Calculated properties

Formula & Symmetry & System & Functional & Remark & Bulk modulus [GPa] & measured \\
\hline
cubic Cs2InCrBr6 & Fm-3m & - & PET-OMat-S (machine-learned potential) & not the ground state & 16 & - \\
cubic ScPtAgAl & F-43m & - & DFT-r2SCAN & - & 138 & - \\
tetragonal Ba4Zn6AlTlSn8 & I-42m & - & PET-OMat-S (machine-learned potential) & - & 40 & - \\
monoclinic Pt2Pd2Ni5 & C2/m & - & EAM (force field) & - & 191 & - \\
hexagonal Hf2FeCo3 & P63/mmc & - & PET-OMat-S (machine-learned potential) & - & 148 & - \\
tetragonal Nb5MoRu4 & P4/mmm & - & SevenNet-l3i5 (machine-learned potential) & - & 232 & - \\
gamma′-Ni3Al & Pm-3m & - & MACE-MPA-0 (machine-learned potential) & - & 160 & bulk modulus 179.3 GPa (L1_2) \\
UAsTe & P4/nmm & - & DFT-PBEsol & - & 84 & - \\
orthorhombic YbI2 & Pnnm & - & MACE-MPA-0 (machine-learned potential) & - & 18 & - \\
orthorhombic Al4NP2As & Pmm2 & - & GFN1-xTB (tight binding) & - & 73 & - \\
monoclinic Cd3BeS2Te2 & Pm & - & MACE-MPA-0 (machine-learned potential) & - & 46 & - \\
monoclinic Li2Ga2SiS6 & Cc & lattice fixed to that of Li2In2SiS6 & DFT-r2SCAN & - & 25 & - \\
tetragonal FeNi4Zn2Sn & P4/mmm & - & DFT-PBEsol & not the ground state & 170 & - \\
cubic CuNb & Pm-3m & - & DFT-PBEsol & - & 186 & - \\
orthorhombic Zr3TiHf2Ge4 & Amm2 & - & PET-MAD-S 1.6 (machine-learned potential) & - & 112 & - \\
orthorhombic LaFeCuAl5 & Imm2 & - & MACE-MPA-0 (machine-learned potential) & - & 94 & - \\
Ni4Cu3Ag2 & Imm2 & - & PET-OMat-S (machine-learned potential) & - & 148 & - \\
hexagonal Sc3NiGa2Al3 & P-62m & - & SevenNet-l3i5 (machine-learned potential) & - & 93 & - \\
monoclinic Zr4CoSi4 & C2/m & - & PET-OMat-S (machine-learned potential) & - & 144 & - \\
hexagonal NiO2 & P63mc & - & DFT (LDA) & - & 97 & - \\
tetragonal WCu2Zn & P4/mmm & - & HSE12 & - & 168 & - \\
MgSiO3 post-perovskite & Cmcm & - & rigid-ion Morse (force field) & - & 216 & bulk modulus 205.4 GPa (post-perovskite, zero-pressure value from equation-of-state fit to high-pressure data, laser-heated diamond anvil cell) \\
rhombohedral MgS & R3m & - & DFT-PBEsol & - & 58 & MgS (Fm-3m): bulk modulus 78.9 GPa (powder, high-pressure equation of state) \\
tetragonal AgIn3N2Se2 & P-4m2 & - & MACE-MPA-0 (machine-learned potential) & - & 72 & - \\